MgSb2H2F14 (Pnma): theory against experiment

### Volume
| source | value | notes |
|---|---|---|
| r²SCAN | 14.05 Å³/atom | calculated |
| expt. | 14.14 Å³/atom | diffraction |